Formula & Symmetry & System & Functional & Remark & Result & experimental value \\
\hline
matlockite (PbFCl) & P4/nmm & - & DFT-PBE & - & volume 21.1 Å^3/atom & volume = 20.32 Å³/atom (diffraction) \\
B₂AsSb & P-4m2 & at 4 GPa & PET-OMat-S (machine-learned potential) & - & volume 15.6 Å^3/atom & - \\
In₂BP₂As & I-4m2 & - & PET-OMat-S (machine-learned potential) & - & softest optical mode frequency at q = 0 (negative if unstable) 32.40 cm^-1 & - \\
YSeH & P-6m2 & +1.6% uniaxial strain along [11-20] & DFT-PBEsol & - & volume 16.1 Å^3/atom & - \\
Sc₂PC₂ & I4/mmm & - & DFT-PBE & - & formation energy from the elements -0.48 eV per atom & - \\
rock salt calcium monosulfide & - & +2% uniaxial strain along [001], other dimensions held & PBE0@PBE & - & calculated bandgap 4.23 eV & unstrained CaS (Fm-3m): band gap = 4.41 eV \\
InGa2PAs2 & I-4m2 & - & PET-OMat-S (machine-learned potential) & - & volume 24.6 Å^3/atom & - \\
Sb2GaP2As & I-4m2 & on the lattice of In2GaP2As & DFT (LDA) & - & electronic DOS in a window of about ±0.2 eV centered on the Fermi energy 0.476 states/eV per atom & - \\
L1₁-ordered PtCu & - & +1% biaxial strain in the (0001) plane & DFT-PBE & - & volume 14.1 Å^3/atom & - \\
NiCuSn₂ & P-3m1 & - & DFT-PBEsol & - & volume 17.4 Å^3/atom & - \\
SrCuP & P6₃/mmc & - & DFT-PBEsol & doubtful & intrinsic resistivity at 300 K 76.5 micro-ohm cm & - \\
Sr₂Pb & Pnma & on the lattice of Sr2Sn & DFT-PBEsol & - & calculated bandgap 0.00 eV & - \\
C15 HfZn₂ & - & +1.6% biaxial strain in the (001) plane & DFT-PBEsol & - & volume 16.1 Å^3/atom & unstrained HfZn2 (Fd-3m): volume = 16.34 Å³/atom (diffraction) \\
BaMg₂Sb₂ & P-3m1 & - & AM05 & - & bulk modulus K 40 GPa & - \\
CaSn & Cmcm & - & DFT-PBEsol & - & mass per unit volume 4.490 g/cc; mean nearest-neighbour distance 3.062 angstrom; unit-cell parameter a 4.740 angstrom; lattice parameter b 11.45 angstrom; c lattice constant 4.327 angstrom; mean bond length between the Ca site and its 15 nearest neighbours 3.732 angstrom & a = 4.81, b = 11.54, c = 4.35 Å (base-centered orthorhombic Cmcm, single crystal, single-crystal X-ray diffraction, on the paper's own axes) \\
rock salt columbium carbide & Fm-3m & at 5 GPa & PET-OMAD-S (machine-learned potential) & without LO-TO splitting & top zone-centre optical mode 540 cm^-1 & NbC (Fm-3m) at ambient pressure: zone-centre TO phonon = 17 THz (zone-centre optical mode, TO and LO not distinguished) \\